Task: estimate the TM result for a neutral missing K atom (v_K) (9-fold site) in orthorhombic KAs (#19) (32-atom supercell).
Answer: calculated widest gap near the Fermi level 0.835 eV and calculated gap between filled and empty levels 0.000 eV

Task: estimate the HSE06 result for Mg-site Ca (Ca_Mg) in chalcopyrite MgSiAs₂ (1 in every 16 substituted).
Answer: calculated widest gap near the Fermi level 1.836 eV and calculated gap between filled and empty levels 1.836 eV
As measured, undoped MgSiAs2 (I-42d) has an optical gap of 1.83 eV (at an unstated temperature).

Q: What does HSE06 give for Si substituting for Ga (site 4 of 6) in Ga3P2As (P3m1) (1 in 18)?
A: The calculated widest gap near the Fermi level is 1.516 eV and the calculated gap between filled and empty levels is 0.000 eV.

Q: What does TM give for In-site P (P_In) in InAs (1 in every 16 substituted)?
A: The calculated widest gap near the Fermi level is 0.262 eV and the calculated gap between filled and empty levels is 0.262 eV.
Experimentally, undoped InAs (zincblende, F-43m) has a band gap of 0.35 eV (300 K).

Task: estimate the WC result for monoclinic Al₂Ga₃Sc₃N₈ (#12).
Answer: calculated widest gap near the Fermi level 1.678 eV and calculated gap between filled and empty levels 1.678 eV

Q: What does LDA give for a neutral missing Ga atom (v_Ga) (site 5 of 6) in monoclinic Ga₆P₃As₂Sb (#8) (36-atom supercell)?
A: The calculated widest gap near the Fermi level is 0.272 eV and the calculated gap between filled and empty levels is 0.000 eV.

Task: estimate the r²SCAN+D3(BJ)-ATM result for Be substituting for Al (next to 4 As) in Ga2Al4As5Sb (R3) (1 in 16).
Answer: calculated widest gap near the Fermi level 1.236 eV and calculated gap between filled and empty levels 0.000 eV

Task: estimate the HSE06 result for monoclinic Al₃Ga₃ScN₇ (#8).
Answer: calculated widest gap near the Fermi level 4.018 eV and calculated gap between filled and empty levels 4.018 eV